Crystal & Symmetry & Case & Functional & Calculated smallest direct gap [eV] & observed \\
\hline
In4Al2P3Sb2As & R3 & -0.75% biaxial strain in the (10-10) plane & r²SCAN & 0.238 & - \\
BaKP & F-43m & +2.4% (110) biaxial strain, out-of-plane dimension fixed & GW (G0W0 from r²SCAN) & 2.238 & - \\
Rb2SeBr6 & Fm-3m & keeping the Rb2SeCl6 lattice & vdW-DF-C09 & 1.318 & - \\
α-N & Pa-3 & P = 4 GPa & rev-vdW-DF2 & 6.488 & N2 (Pa-3): optical gap = 8.5 eV (film, 6 K, VUV absorption) \\
Al2YLaO6 & P-3m1 & - & SCAN & 4.368 & - \\
chalcopyrite ZnGeAs2 & I-42d & - & r²SCANh & 1.079 & band gap = 1.15 eV (chalcopyrite, 300 K) \\
15R-SiC & R3m & uniaxial strain ε = -1.6% along [1-100] & GFN1-xTB (tight binding) & 3.083 & unstrained SiC (3C, F-43m): smallest direct gap = 6.0 eV (298 K) \\
ScRb2SbSe4 & P2/m & - & HSE & 1.953 & - \\
Cu2SrO2 & I41/amd & - & HLE16 & 2.378 & band gap = 3.3 eV (tetragonal, direct) \\
AlScCl6 & - & free-standing 2D crystal, ε_biax = +3% in plane & LDA & 3.602 & - \\
C3H3BrN2S3 & P21/m & - & HSE06+D3(BJ) & 2.358 & - \\
TiLi2Sr2Se5 & C2/m & - & r²SCAN & 0.482 & - \\